Calculated properties

| compound | symmetry | system | method | result | measured |
|---|---|---|---|---|---|
| TiTaVC$_3$ | #107 | - | PBEsol | single-crystal elastic constant C33 665.3 GPa; single-crystal elastic constant C44 186.2 GPa; direction-averaged Drude plasma frequency 5.520 eV; ω$_p$ (basal plane) 5.430 eV; c-axis unscreened plasma energy 5.695 eV; ρ × λ (directional average) 8.553 10⁻¹⁶ Ω m² | - |
| CaNi2Si2 | I4/mmm | - | PBEsol | single-crystal elastic constant C33 183.0 GPa; single-crystal elastic constant C44 67.53 GPa; ν$_{VRH}$ 0.284; longitudinal sound velocity v$_l$ (polycrystalline) 6.372 km s⁻¹; shear sound speed (polycrystalline) 3.502 km s⁻¹; Θ$_D$ (elastic) 472.0 K | - |
| HfTaNbC$_3$ | #107 | - | PBEsol | single-crystal elastic constant C33 689.4 GPa; single-crystal elastic constant C44 183.3 GPa; ν$_{VRH}$ 0.214; longitudinal sound velocity v$_l$ (polycrystalline) 7.070 km s⁻¹; shear sound speed (polycrystalline) 4.265 km s⁻¹; Θ$_D$ (elastic) 624.8 K | - |
| Au2CuAl | I-4m2 | - | r²SCAN | single-crystal elastic constant C33 210.4 GPa; single-crystal elastic constant C44 41.57 GPa; direction-averaged Drude plasma frequency 6.734 eV; ω$_p$ (basal plane) 7.232 eV; c-axis unscreened plasma energy 5.608 eV; ρ × λ (directional average) 11.84 10⁻¹⁶ Ω m² | - |
| cristobalite-type BPO$_4$ | - | under biaxial strain of +0.5% in the (001) plane | PBEsol | single-crystal elastic constant C33 156.0 GPa; single-crystal elastic constant C44 60.70 GPa; energy relative to the unstrained structure 0.078 meV/atom; average in-plane stress (σ$_{xx}$ + σ$_{yy}$)/2 (tensile > 0) 0.409 GPa; ν$_{VRH}$ 0.107; longitudinal sound velocity v$_l$ (polycrystalline) 7.027 km s⁻¹ | - |
| ScNi$_2$Si$_2$ | #139 | - | PBEsol | single-crystal elastic constant C33 252.0 GPa; single-crystal elastic constant C44 80.14 GPa; ν$_{VRH}$ 0.318; longitudinal sound velocity v$_l$ (polycrystalline) 6.726 km s⁻¹; shear sound speed (polycrystalline) 3.476 km s⁻¹; Θ$_D$ (elastic) 485.8 K | - |
| ScAl$_2$N$_3$ | #119 | - | PBEsol | single-crystal elastic constant C33 244.3 GPa; single-crystal elastic constant C44 77.32 GPa; ν$_{VRH}$ 0.329; longitudinal sound velocity v$_l$ (polycrystalline) 9.015 km s⁻¹; shear sound speed (polycrystalline) 4.548 km s⁻¹; Θ$_D$ (elastic) 669.2 K | - |
| Al2AsSb | P-4m2 | +2% biaxial strain in the (001) plane | PBEsol | single-crystal elastic constant C33 80.19 GPa; single-crystal elastic constant C44 42.80 GPa; energy relative to the unstrained structure 5.707 meV/atom; average in-plane stress (σ$_{xx}$ + σ$_{yy}$)/2 (tensile > 0) 1.733 GPa; ν$_{VRH}$ 0.256; longitudinal sound velocity v$_l$ (polycrystalline) 5.050 km s⁻¹ | - |
| K$_2$PdC$_2$ | #164 | - | PBEsol | single-crystal elastic constant C33 280.9 GPa; single-crystal elastic constant C44 5.86 GPa; ν$_{VRH}$ 0.308 | - |
| Pb$_2$CdSTe$_2$ | #164 | - | PBEsol | single-crystal elastic constant C33 71.04 GPa; single-crystal elastic constant C44 25.30 GPa; ν$_{VRH}$ 0.324; longitudinal sound velocity v$_l$ (polycrystalline) 3.220 km s⁻¹; shear sound speed (polycrystalline) 1.641 km s⁻¹; Θ$_D$ (elastic) 179.2 K | - |
| rhombohedral Al4C3 | R-3m | at 4 GPa | PBEsol | single-crystal elastic constant C33 397.2 GPa; single-crystal elastic constant C44 107.5 GPa; ν$_{VRH}$ 0.232; longitudinal sound velocity v$_l$ (polycrystalline) 10.54 km s⁻¹; shear sound speed (polycrystalline) 6.230 km s⁻¹; Θ$_D$ (elastic) 918.1 K | - |
| Na$_2$Zn | #140 | - | optB88-vdW | single-crystal elastic constant C33 50.18 GPa; single-crystal elastic constant C44 11.57 GPa; ν$_{VRH}$ 0.258; longitudinal sound velocity v$_l$ (polycrystalline) 3.964 km s⁻¹; shear sound speed (polycrystalline) 2.263 km s⁻¹; Θ$_D$ (elastic) 255.3 K | - |
| ordered Ga$_{0.5}$Al$_{0.5}$P | #156 | - | PBEsol | single-crystal elastic constant C33 180.6 GPa; single-crystal elastic constant C44 38.59 GPa; ν$_{VRH}$ 0.265; empirically estimated Vickers hardness 7.218 GPa; longitudinal sound velocity v$_l$ (polycrystalline) 6.783 km s⁻¹; shear sound speed (polycrystalline) 3.838 km s⁻¹ | - |
| W$_2$Al$_3$ | #139 | - | PBEsol | single-crystal elastic constant C33 292.9 GPa; single-crystal elastic constant C44 109.9 GPa; ν$_{VRH}$ 0.324 | - |
| Sc2InN3 | I4/mmm | -2.4% uniaxial strain along [001] | PBEsol | single-crystal elastic constant C33 427.6 GPa; single-crystal elastic constant C44 141.8 GPa; energy relative to the unstrained structure 6.452 meV/atom; axial stress under uniaxial loading (tensile positive) -7.512 GPa; ν$_{VRH}$ 0.234; longitudinal sound velocity v$_l$ (polycrystalline) 8.110 km s⁻¹ | - |
| LaBr3 | P63/m | on the lattice of LaCl3 | RPBE | single-crystal elastic constant C33 79.64 GPa; single-crystal elastic constant C44 33.84 GPa; ν$_{VRH}$ 0.336; longitudinal sound velocity v$_l$ (polycrystalline) 3.762 km s⁻¹; shear sound speed (polycrystalline) 1.868 km s⁻¹; Θ$_D$ (elastic) 203.7 K | - |
| InAlO$_3$ | #160 | - | PBE | single-crystal elastic constant C33 303.9 GPa; single-crystal elastic constant C44 101.7 GPa; ν$_{VRH}$ 0.296; longitudinal sound velocity v$_l$ (polycrystalline) 7.289 km s⁻¹; shear sound speed (polycrystalline) 3.921 km s⁻¹; Θ$_D$ (elastic) 581.9 K | - |
| GaBAsSb | #160 | under biaxial strain of +2.4% in the (0001) plane | PBEsol | single-crystal elastic constant C33 175.2 GPa; single-crystal elastic constant C44 48.72 GPa; energy relative to the unstrained structure 12.84 meV/atom; average in-plane stress (σ$_{xx}$ + σ$_{yy}$)/2 (tensile > 0) 4.261 GPa; ν$_{VRH}$ 0.187; longitudinal sound velocity v$_l$ (polycrystalline) 5.110 km s⁻¹ | - |
| ordered Sc$_{0.5}$In$_{0.5}$N | #166 | - | vdW-DF2 | single-crystal elastic constant C33 294.9 GPa; single-crystal elastic constant C44 55.57 GPa; ν$_{VRH}$ 0.269; longitudinal sound velocity v$_l$ (polycrystalline) 6.519 km s⁻¹; shear sound speed (polycrystalline) 3.664 km s⁻¹; Θ$_D$ (elastic) 513.6 K | - |
| Ta$_2$MoN$_3$ | #187 | - | PBEsol | single-crystal elastic constant C33 760.0 GPa; single-crystal elastic constant C44 170.8 GPa; direction-averaged Drude plasma frequency 3.993 eV; ω$_p$ (basal plane) 4.339 eV; c-axis unscreened plasma energy 3.190 eV; ρ × λ (directional average) 12.15 10⁻¹⁶ Ω m² | - |
| tetragonal CrB | - | - | PBEsol | single-crystal elastic constant C33 671.0 GPa; single-crystal elastic constant C44 242.4 GPa; ν$_{VRH}$ 0.198; longitudinal sound velocity v$_l$ (polycrystalline) 10.05 km s⁻¹; shear sound speed (polycrystalline) 6.170 km s⁻¹; Θ$_D$ (elastic) 1008 K | - |
| w-BN | P63mc | - | PBEsol | single-crystal elastic constant C33 1048 GPa; single-crystal elastic constant C44 333.1 GPa; ν$_{VRH}$ 0.122; empirically estimated Vickers hardness 58.77 GPa; longitudinal sound velocity v$_l$ (polycrystalline) 16.07 km s⁻¹; shear sound speed (polycrystalline) 10.54 km s⁻¹ | Knoop hardness 33.3 GPa (Knoop microhardness), longitudinal speed of sound 16000 m/s, or 16 km/s (wurtzite, orientational average, inelastic X-ray scattering), transverse speed of sound 11450 m/s (wurtzite, orientational average, inelastic X-ray scattering); BN (F-43m): Poisson's ratio 0.12 (single crystal, dense-aggregate value from single-crystal elastic constants) |
| anti-rutile Ti$_2$N | - | - | PBEsol | single-crystal elastic constant C33 458.4 GPa; single-crystal elastic constant C44 148.4 GPa; ν$_{VRH}$ 0.258; longitudinal sound velocity v$_l$ (polycrystalline) 8.757 km s⁻¹; shear sound speed (polycrystalline) 5.003 km s⁻¹; Θ$_D$ (elastic) 722.0 K | - |
| GaBP$_2$ | #156 | - | LDA | single-crystal elastic constant C33 325.0 GPa; single-crystal elastic constant C44 65.35 GPa; ν$_{VRH}$ 0.219; empirically estimated Vickers hardness 12.25 GPa; longitudinal sound velocity v$_l$ (polycrystalline) 7.684 km s⁻¹; shear sound speed (polycrystalline) 4.608 km s⁻¹ | - |
| AlBNP | R3m | - | PBE+D3(BJ) | single-crystal elastic constant C33 407.2 GPa; single-crystal elastic constant C44 84.98 GPa; ν$_{VRH}$ 0.216; longitudinal sound velocity v$_l$ (polycrystalline) 10.49 km s⁻¹; shear sound speed (polycrystalline) 6.311 km s⁻¹; Θ$_D$ (elastic) 924.4 K | - |
| Ti2MoCN2 | I4/mmm | - | PBEsol | single-crystal elastic constant C33 647.3 GPa; single-crystal elastic constant C44 145.5 GPa; direction-averaged Drude plasma frequency 6.444 eV; ω$_p$ (basal plane) 7.592 eV; c-axis unscreened plasma energy 3.048 eV; ρ × λ (directional average) 7.390 10⁻¹⁶ Ω m² | - |
| ordered Sc$_{0.5}$Al$_{0.5}$N | #166 | - | LDA | single-crystal elastic constant C33 535.1 GPa; single-crystal elastic constant C44 154.5 GPa; ν$_{VRH}$ 0.219; longitudinal sound velocity v$_l$ (polycrystalline) 10.45 km s⁻¹; shear sound speed (polycrystalline) 6.267 km s⁻¹; Θ$_D$ (elastic) 975.0 K | - |
| AlBAs2 | R3m | - | PBEsol | single-crystal elastic constant C33 227.8 GPa; single-crystal elastic constant C44 51.42 GPa; ν$_{VRH}$ 0.229; empirically estimated Vickers hardness 9.040 GPa; longitudinal sound velocity v$_l$ (polycrystalline) 6.303 km s⁻¹; shear sound speed (polycrystalline) 3.737 km s⁻¹ | - |
| α-MgH2 | P42/mnm | at 2.5 GPa | PBEsol | single-crystal elastic constant C33 144.8 GPa; single-crystal elastic constant C44 39.19 GPa; ν$_{VRH}$ 0.299 | - |
| Lu | #194 | - | r²SCAN | single-crystal elastic constant C33 90.40 GPa; single-crystal elastic constant C44 26.99 GPa; direction-averaged Drude plasma frequency 4.095 eV; ω$_p$ (basal plane) 3.426 eV; c-axis unscreened plasma energy 5.181 eV; ρ × λ (directional average) 10.18 10⁻¹⁶ Ω m² | C33 82.47 GPa (hcp, single crystal, 147.4 K), C44 26.79 GPa (hcp, single crystal, 300 K) |
| NbTi$_3$N$_4$ | #123 | - | PBEsol | single-crystal elastic constant C33 683.5 GPa; single-crystal elastic constant C44 147.0 GPa; ν$_{VRH}$ 0.250; longitudinal sound velocity v$_l$ (polycrystalline) 9.392 km s⁻¹; shear sound speed (polycrystalline) 5.421 km s⁻¹; Θ$_D$ (elastic) 842.1 K | - |
| hexagonal close-packed Y | - | - | PBEsol | single-crystal elastic constant C33 83.74 GPa; single-crystal elastic constant C44 25.99 GPa; direction-averaged Drude plasma frequency 4.149 eV; ω$_p$ (basal plane) 3.488 eV; c-axis unscreened plasma energy 5.227 eV; ρ × λ (directional average) 9.841 10⁻¹⁶ Ω m² | C33 77 GPa, C44 24.31 GPa |